We ran hybrid DFT (HSE06) on monoclinic ordered In0.8Ga0.2N [C2/m] and found that its calculated Eg (direct) is 1.722 eV. Experiment gives In0.8Ga0.2N (alloy, P63mc) a band gap of 0.98 eV (film, 10 K, photoluminescence). We ran DFT (r2SCAN) on rhombohedral MgSc2SiO6 [R3] and found that its calculated Eg (direct) is 5.188 eV. We ran HSE06+D3 on β-indium(II) selenide [P6_3/mmc] (uniaxial [1-100] strain of +2%) and found that its calculated Eg (direct) is 1.113 eV, its elastic strain energy is 2.166 meV atom⁻¹ and its uniaxial stress (tension positive) is 1.169 GPa. In experiments on unstrained InSe (P63/mmc), the band gap is 1.28 eV. When monoclinic Zn2HgAsI3 [Pm] (+1.6% biaxial strain parallel to (010)) is calculated with GLLB-SC, the calculated Eg (direct) is 1.347 eV. When orthorhombic tantalum(V) oxide [Pmmn] (using the V2O5 cell parameters) is calculated with HSE06+D3(BJ), the calculated Eg (direct) is 4.210 eV. As measured, unstrained Ta2O5 (Amm2) has a band gap of 4.0 eV (powder, diffuse reflectance). We ran GW (G₀W₀@HSE06) on monoclinic ordered CdS0.25Se0.75 [Pm] (-1.6% biaxial strain parallel to (001)) and found that its calculated Eg (direct) is 1.767 eV. When gamma-CuBr [F-43m] (at 0.5 GPa) is calculated with DD-r2SCANH, the calculated Eg (direct) is 1.723 eV. In experiments on CuBr (F-43m) at ambient pressure, the band gap is 3.08 eV (direct). When tetragonal ordered Sc0.25In0.25Al0.5N [P-4m2] (+2.4% equibiaxial strain in (100), other strain components zero) is calculated with hybrid DFT (HSE06), the calculated Eg (direct) is 2.813 eV. We ran HISS on monoclinic W2OF8 [C2/m] (+3.6% equibiaxial strain in (001), other strain components zero) and found that its calculated Eg (direct) is 1.755 eV. When rhombohedral KScSe2 [R-3m] is calculated with DFT (r2SCAN), the calculated Eg (direct) is 2.371 eV. When ZnAl2SnN4 [I-4] is calculated with DFT (PBEsol), the calculated Eg (direct) is 1.712 eV. We ran GW (G₀W₀@r2SCAN) on cubic CaSrGe [F-43m] and found that its calculated Eg (direct) is 1.156 eV. When rhombohedral MgZrN2 [R-3m] (+2% equibiaxial strain in (0001), other strain components zero) is calculated with hybrid DFT (HSE06), the calculated Eg (direct) is 3.199 eV. When monoclinic NbSe2I2 [C2/m] is calculated with HISS, the calculated Eg (direct) is 2.248 eV. When LaBiScAlO6 [R3] is calculated with DFT (r2SCAN), the calculated Eg (direct) is 3.278 eV. When rhombohedral ordered Cd0.25Hg0.25Zn0.5S [R3m] is calculated with DD-r2SCANH, the calculated Eg (direct) is 2.001 eV. We ran HSE06+D3(BJ) on monoclinic BiSb3STe5 [Pm] and found that its calculated Eg (direct) is 0.523 eV. When monoclinic ordered Sc0.75Ga0.25N [C2/m] is calculated with SOGGA, the calculated Eg (direct) is 1.199 eV. We ran hybrid DFT (HSE06) on orthorhombic GaAlPN [Pmm2] (remark: doubtful) and found that its calculated Eg (direct) is 0.544 eV. When Cs2HgPo2 [C2/m] (+0.5% uniaxial strain along [001]) is calculated with B1WC, the calculated Eg (direct) is 1.919 eV. We ran hybrid DFT (HSE06) on MgScNO [P4/mmm] (+2.4% uniaxial strain along [001]) and found that its calculated Eg (direct) is 1.964 eV. We ran hybrid DFT (HSE06) on rhombohedral NaICl2 [R-3m] and found that its calculated Eg (direct) is 3.622 eV. We ran HSE03 on trigonal ZrSn3S3Se5 [P3m1] (using the TiSn3S3Se5 cell parameters) and found that its calculated Eg (direct) is 1.357 eV. When rhombohedral CaCd2Zn2Te5 [R3m] (uniaxial [0001] strain of +1.5%) is calculated with RS-DDH, the calculated Eg (direct) is 1.576 eV.